PtTeS4 in P-1 by rVV10 -> atomic volume 23 Å³/atom
Ta5Au in Cmmm, orthorhombic by MS-B86bl -> density of states within about 0.2 eV of the Fermi energy 0.911 states/eV per atom
NiBi2O6(001) slab in P42/mnm, tetragonal, 9.8 Å film by hybrid DFT (HSE06) -> density of states within about 0.2 eV of the Fermi energy 0.112 states/eV per atom, highest spin magnetic moment among all atomic sites 0.826 μB
Tl5Te2Br in I4/mcm, tetragonal, neutral thallium vacancy defect (VTl) (6-fold site), 32-atom cell, from the pure elements by DFT (r2SCAN) (remark: doubtful: a label or description may not fit the structure that was computed) -> defect formation energy 1.1 eV
FrK2As(110) slab in Fm-3m, cubic, 11.7 Å film by DFT (r2SCAN) -> mean nearest-neighbour distance 3.455 Å, slab thickness between the outermost nuclei 10.08 Å, minimum interatomic distance 3.275 Å
MnAu8Cu2, (110) surface slab, about 8 Å thick (on the ordered crystal's own axes) by WC -> density of states within about 0.2 eV of the Fermi energy 0.354 states/eV per atom, spin polarization near E_F -10.68 %, highest spin magnetic moment among all atomic sites 4.124 μB
YGa3Al2(10-10) slab in P-3m1, trigonal, 3.9 Å film by MS0 -> E_vac − E_F 4.3 eV
CrNbCN(11-20) slab in R3m, rhombohedral, 9.2 Å film by DFT (PBEsol) -> theoretical band-gap energy 0.0 eV
CaGa4O7 in C2/c, monoclinic, substitutional sulfur on the oxygen site (SO) (site 1 of 4), 1 in 14 by DFT (LDA) (remark: doubtful: it includes the strain energy of another functional's geometry) -> energy of substitution 3.2 eV
PtAl4Si in R-3m, rhombohedral, neutral aluminum-on-silicon antisite (AlSi), 24-atom cell by hybrid DFT (HSE06) (remark: doubtful) -> density of states within about 0.4 eV of the Fermi energy 0.287 states/eV per atom
hexagonal close-packed Ba by MACE-MPA-0 (machine-learned potential) -> atomic volume 63 Å³/atom; vs experiment: Ba (Im-3m): volume 62.50 Å³/atom (5 K, diffraction)
PtBiS(001) slab in P213, cubic, 12.6 Å film by PET-MAD-S 1.6 (machine-learned potential) -> surface energy 0.5 J m-2
YErNi6Si4 in P6/mmm, hexagonal by hybrid DFT (HSE06) (remark: not the ground state; doubtful: the cells may be in different spin or electronic states, so their differences needn't come from the stated change) -> net magnetization 0.4 μB per atom
Sc5BiSe4 in Immm, orthorhombic by r2SCAN+SOC -> density of states within about 0.4 eV of the Fermi energy 0.585 states/eV per atom
Ti2Mo3 in C2/m, (100) surface, 19.0 Å film by WC (remark: doubtful: it includes the strain energy of another functional's geometry) -> surface energy 2.5 J m-2
Zr3Pd2In in P4/mmm, tetragonal, substitutional lead on the indium site (PbIn), 1 in 4 by r2SCAN+SOC -> density of states within about 0.4 eV of the Fermi energy 0.824 states/eV per atom
CaPt2GaSi in P4/nmm, tetragonal by PET-MAD-S 1.6 (machine-learned potential) (remark: without LO-TO splitting) -> highest optical phonon frequency at Γ 365 cm^-1
trirutile NiTa2O6 by PBEsol+DMFT -> theoretical band-gap energy 3.4 eV
Mg3Zn2Sn in P4/mmm, tetragonal by DFT (PBEsol) (remark: doubtful) -> density of states within about 0.4 eV of the Fermi energy 0.331 states/eV per atom
ordered Cd0.4Hg0.2Zn0.4S in Cm, monoclinic, neutral mercury-on-zinc antisite (HgZn) (site 2 of 2), 30-atom cell, from the pure elements by DFT (PBEsol) -> defect formation energy 1.3 eV
Nb2Mo2O11 in R-3m, rhombohedral, 2D form, 1 layer by MS2 -> electron affinity χ 6.3 eV
Sc3Ru2NiSn3, (10-10) surface slab, about 13 Å thick (on the ordered crystal's own axes) by DFT (PBEsol) -> theoretical band-gap energy 0.0 eV
Ti2TaSn in P4/mmm, tetragonal, neutral titanium vacancy defect (VTi), 32-atom cell by DFT (r2SCAN) -> density of states within about 0.4 eV of the Fermi energy 0.826 states/eV per atom
Ir3Rh2 in I4/mmm, Mn substituting for Rh, 1 in 10 by HSEsol -> density of states within about 0.4 eV of the Fermi energy 0.752 states/eV per atom, spin polarization near E_F 3.02 %, total magnetic moment per cell 3.643 μB, highest spin magnetic moment among all atomic sites 4.107 μB
monoclinic Ga2S3 in Cc, Pb substituting for Ga (site 2 of 2), 1 in 12 by PBEsol+D3(BJ) (remark: doubtful: it includes the strain energy of another functional's geometry) -> energy of substitution 2.2 eV
Nb3Rh in Pm-3n, Co substituting for Rh, 1 in 8 by DFT (r2SCAN) -> a-axis length 5.138 Å, average nearest-neighbor distance at the 12-coordinate dopant site 2.843 Å, volumetric strain based on volume per atom -0.627 %
BaIrPtGa2 in P4/nmm, tetragonal by r2SCAN+SOC -> density of states within about 0.4 eV of the Fermi energy 0.436 states/eV per atom
ReI3 in P21/m, Cl substituting for I (site 3 of 6), 1 in 18 by DFT (r2SCAN) -> theoretical largest spacing between adjacent energy levels near the Fermi level 0.945 eV, theoretical electronic gap between occupied and empty levels 0.945 eV
ordered GaSe0.625S0.375 in P3m1, trigonal, substitutional zinc on the gallium site (ZnGa) (site 2 of 8), 1 in 24 by Hartree-Fock (remark: doubtful) -> total magnetic moment per cell 1 μB
TiAuAl in P63/mmc, (11-20) surface, 6.6 Å film by PBEsol+DMFT -> largest screened d-shell local moment in the paramagnetic phase 0.501 μB, maximum short-time (τ = 0) d-shell moment 1.735 μB, mass enhancement factor 1.375
Fe5Si3 in P63/mcm, hexagonal, substitutional iridium on the iron site (IrFe) (8-fold site), 1 in 20 by DFT (PBEsol) -> a-axis length 6.637 Å, c-axis lattice parameter 4.685 Å, average nearest-neighbor distance at the 8-coordinate dopant site 2.423 Å, volumetric strain based on volume per atom 2.180 %
La6CN2(110) slab in P-1, triclinic, 9.3 Å film by DFT (PBEsol) (remark: doubtful: the cells may differ in a second way, such as a distortion that only some of them made, so their differences needn't come from the stated change) -> E_vac − E_F 2.6 eV